## Sr4Ti3O10 (I4/mmm, no. 139)
r²SCAN+rVV10 results
bulk modulus B0: 167 GPa

## ordered GaAs0.75P0.25 (P-43m, no. 215)
Boltzmann equation in r²SCAN+rVV10 results
off-diagonal fraction κOD/κL at 300 K (BTE, r2SCAN): 1.00 %
κL anisotropy (max/min) at 300 K from the r²SCAN phonon BTE: 1.00
lattice contribution to the thermal conductivity along the least conducting axis at 300 K, calculated by solving the BTE with the r²SCAN functional: 39.45 W m-1 K-1
average relative linewidth ⟨Γ/ω⟩ at 300 K from the r2SCAN phonon Boltzmann equation: 0.60 %
mean phonon thermal conductivity κph at 300 K calculated using r2SCAN with van der Waals corrections: 39.45 W m-1 K-1

## CdWN2(0001) slab (P6_3/mmc, no. 194)
r²SCAN results
surface formation energy: 0.9 J m⁻²

## Pb3CdSe4 (Pm-3m, no. 221)
vdW-DF3-opt2 results
theoretical band gap Eg: 0.0 eV

## LiGaTeS (I2_12_12_1, no. 24)
r²SCAN's bands fitted to HSE06's (with spin-orbit coupling) results
input bandgap (HSE06+SOC): 2.80 eV

## AgIn5S8 (F-43m)
r²SCAN results
total magnetic moment per atom: 0.0 μB/atom

## GaN
r²SCAN+rVV10, for one domain at 0 K results
magnitude of d33 along [001]: 2.7 pC/N

## BaSe3 (P-42_1m, no. 113)
r²SCAN results
κL along a at 300 K (BTE, r2SCAN): 1.06 W m-1 K-1
b-axis lattice thermal conductivity at 300 K from the Boltzmann transport equation with r2SCAN: 1.06 W m-1 K-1
r2SCAN BTE lattice thermal conductivity along c at 300 K: 0.96 W m-1 K-1
cutoff MFP giving half of the total lattice thermal conductivity at 300 K by the BTE with the r2SCAN meta-GGA: 13.6 nm
isotropic average of the lattice thermal conductivity tensor at 300 K without isotopic disorder (phonon Boltzmann equation, r2SCAN meta-GGA): 1.03 W m-1 K-1
four-phonon contribution to the total scattering rate of heat-carrying phonons at 300 K (BTE, r2SCAN): 7.6 %
experiment: thermal conductivity = 1.07 W/(m K) (polycrystal, 295 K, total thermal conductivity of a semiconductor)

## inverse Heusler Fe2CoGa
r²SCAN results
total magnetic moment per atom: 1.6 μB/atom
experiment: Fe2CoGa (L2_1, Fm-3m): saturation moment per atom = 1.27 μB

## CoSn2(110) slab (I4/mcm, no. 140)
r²SCAN results
workfunction: 4.6 eV

## Sc3Tc(20-21) slab (P6_3/mmc, no. 194)
r²SCAN+rVV10 results
workfunction: 3.4 eV

## Dy3Pd2In3 (P-62m, no. 189)
r²SCAN+rVV10 results
E_form: -0.8 eV per atom